First-principles data

r²SCAN predicts that SmMgSi [I4/mmm] (remark: 4f moments left out) has a net magnetization of 0.00 μB per atom. r²SCAN predicts that Ge3SiO8 [Cmmm] has a volume per atom of 8.9 Å³ per atom. r2SCAN+rVV10 gives Sb<sub>2</sub>SeS<sub>2</sub> [R-3m] a volume per atom of 25.3 Å³ per atom. DD-RSH-CAM with spin-orbit coupling gives CdSc2Se4 [Fd-3m] a calculated energy gap of 1.56 eV. r²SCAN predicts that Hf2Sn [C2/m] has a volume per atom of 22.0 Å³ per atom. r²SCAN gives Mg<sub>2</sub>HfN<sub>3</sub> [C2/m] a formation energy per atom of -1.21 eV atom⁻¹. r2SCAN+rVV10 predicts that an InGaAs<sub>2</sub>(311) slab [F-43m] has a surface formation energy of 0.88 J m⁻². r²SCAN gives TaGa<sub>3</sub> [I4/mmm] a volume per atom of 15.6 Å³ per atom. In experiments on it, the volume is 16.05 Å³/atom (diffraction).